Within DFT-LDA, SnSi11 (Cm) (-2.25% uniaxial strain along [001]) is found to have a theoretical smallest valence-to-conduction band gap at the same k-point of 0.478 eV.

alpha-PbF2 (+3.6% biaxial strain in the (001) plane) was studied in GLLB-SC, where its conduction-band effective mass equals 0.78 m0.

Within r²SCAN, orthorhombic AgLiTa2S6 (#65) (at 4.5 GPa) is found to have a mean density of states in a window of roughly ±0.2 eV centred on EF of 0.150 states/eV per atom.

cubic LiAg2Sb (#225) was studied in DFT-LDA, where its cell volume per atom equals 18 Å3/atom.

K2MgPtF6 (I4/mmm) (at 5 GPa) was studied in B3LYP, where its theoretical smallest valence-to-conduction band gap at the same k-point equals 4.152 eV.

Within r2SCAN+D3(BJ), Sc2InN3 (P-3m1) (+2% biaxial strain in the (10-10) plane) (remark: doubtful) is found to have a conduction-band effective mass of 0.60 m0.

Experimentally, unstrained ZnO (wurtzite, P63mc) has a band gap of 3.37 eV. zincite (ZnO) (+0.8% uniaxial strain along [1-100]) was studied in DFT-LDA, where its theoretical energy band gap equals 0.7 eV.

cubic Hf2Ga6C (#225) was studied in PET-OMat-S (machine-learned potential) (remark: without LO-TO splitting), where its maximum zone-center phonon frequency (no LO-TO splitting) equals 254 1/cm.

Within DFT-LDA, rhombohedral MgCdSSe (#160) (+2.4% uniaxial strain along [0001]) is found to have a theoretical energy band gap of 1.4 eV.

As measured, unstrained HfO2 (P21/c) has a highest zone-centre phonon of 773 cm⁻¹ (Raman scattering). Within GGA-PBEsol, tetragonal HfO2 (-3.6% biaxial strain in the (001) plane, other dimensions held) (remark: without LO-TO splitting) is found to have a maximum zone-center phonon frequency (no LO-TO splitting) of 750 1/cm.

Within GGA-PBE, tetragonal Mn2Pd3Ni3 (#115) is found to have a mean density of states in a window of roughly ±0.2 eV centred on EF of 0.872 states/eV per atom, a spin polarization near EF of -33.41 % and a largest local magnetic moment (spin contribution) of 3.748 μB.

ScGaO3 (R3c) was studied in GGA-PBEsol, where its conduction-band effective mass equals 0.48 m0.

orthorhombic WMo (#65) was studied in r²SCAN, where its mean density of states in a window of roughly ±0.2 eV centred on EF equals 0.485 states/eV per atom and its average vF equals 8.143 10⁵ m/s.

orthorhombic W2Cu3Co3 (#38) was studied in PET-OMat-S (machine-learned potential), where its minimum optical phonon frequency ω_min at the Γ point (imaginary modes negative) equals 71.18 1/cm.

Within GGA-PBE, a 2D sheet of GaS (+1.6% uniaxial strain in its plane, at right angles to a shortest lattice vector, other dimensions held) is found to have a minimum optical phonon frequency ω_min at the Γ point (imaginary modes negative) of 68.94 1/cm.

Within WC, Ca2InGe (Fmmm) is found to have a theoretical energy band gap of 0.0 eV.